Calculated properties

| formula | space group | case | functional | remark | result | observed |
|---|---|---|---|---|---|---|
| LiNbO₂ (lithium niobite) | #156 | at 6 GPa | DFT (LDA) | - | DOS within ~0.4 eV of EF 0.265 states/eV per atom | - |
| rock-salt RbBr | Fm-3m | -3% uniaxial strain along [001], other dimensions held | GW (G0W0@PBE) | - | theoretical E_gap 6.80 eV | unstrained RbBr (Fm-3m): band gap 7.2 eV |
| ZrSn₂GeO₈ | #35 | - | DFT (LDA) | - | hole conductivity effective mass (directional harmonic mean) 1.549 m_0 | - |
| WV₃Si₂Ge₂ | #6 | [010]–[100] shear strain: +3% | DFT (r2SCAN) | - | mean NN distance 2.519 Å; min. Si–1NN distance 2.498 Å; longest Si bond length in the first coordination shell 3.064 Å | - |
| TaPtTe₄ | #12 | - | rev-vdW-DF2 | without LO-TO splitting | highest Γ-point phonon frequency 163 cm⁻¹ | - |
| Ag₉Pd₅ | #156 | - | PET-OMAD-S (machine-learned potential) | - | G_VRH 44.53 GPa; VRH-averaged elastic modulus E 120.4 GPa; elastic stiffness constant C11 203.4 GPa; elastic stiffness constant C12 117.1 GPa; elastic stiffness constant C13 88.33 GPa; elastic stiffness constant C33 223.6 GPa | - |
| Rb₂V₄O₇ | #162 | - | PBE+U | - | lattice constant a 5.369 Å; c 7.169 Å | - |
| LiIrIn₂ | #225 | - | DFT-PBEsol | - | elastic stiffness constant C44 77.20 GPa; Poisson's ratio νH in the Hill approximation 0.336; polycrystalline longitudinal sound velocity 4.085 km/s; isotropic aggregate VS 2.030 km/s; Debye temperature derived from elastic moduli 265.2 K | - |
| InGaAl₂N₄ | #6 | - | DFT-PBEsol | - | heat of formation -0.82 eV/atom | - |
| ZrTiCo₂Bi₂ | #115 | - | PET-OMat-S+D3(BJ) (machine-learned potential) | - | elastic stiffness constant C44 51.69 GPa; Poisson's ratio νH in the Hill approximation 0.279; polycrystalline longitudinal sound velocity 4.708 km/s; isotropic aggregate VS 2.607 km/s; Debye temperature derived from elastic moduli 326.6 K | - |
| α-zinc(II) chloride | - | - | HSE06@PBE | - | theoretical E_gap 5.57 eV | - |
| ZrSSe | P3m1 | - | LDA (VWN) | - | theoretical E_gap 0.32 eV | ZrSSe (alloy, P-3m1): band gap 1.32 eV (optical absorption) |
| SnSi₃Ge₄ | #115 | - | PW91 | - | heat of formation 0.07 eV/atom | - |
| HfZrSiGe | Pmma | - | MACE-MPA-0 (machine-learned potential) | doubtful | heat of formation -0.51 eV/atom | - |
| TaZrSi₂ | #26 | keeping the HfZrSi₂ lattice | DFT-PBEsol | - | DOS within ~0.2 eV of EF 0.468 states/eV per atom | - |
| Co₂CuPtAl₄ | #1 | - | LAK | - | DOS within ~0.2 eV of EF 0.625 states/eV per atom | - |